DFT results

cubic Mg2SiO4 (magnesium orthosilicate) in Fd-3m / DFT-LDA / volume: 9 Å^3/atom; vs expt.: volume = 9.36 Å³/atom (diffraction)
SrCu in R-3m, -3% uniaxial strain along [0001], other dimensions held / GGA-PBEsol / density of electronic states g(E) within roughly 0.2 eV on either side of the Fermi level: 0.564 states/eV per atom / avg. Fermi velocity v_F: 4.659 10⁵ m/s / strain energy per atom: 3.169 meV per atom / uniaxial stress (tension positive): -1.128 GPa
orthorhombic LuNbO4 (lutetium niobate) in Cmcm / r²SCAN+D3(BJ) / enthalpy of formation: -3.3 eV atom⁻¹
rock salt zinc(II) oxide, -0.75% uniaxial deformation along [001] / SCAN+rVV10 / theoretical electronic band gap: 1.4 eV; vs expt.: unstrained ZnO (phase not stated): band gap = 3.37 eV (direct, bulk, approximate)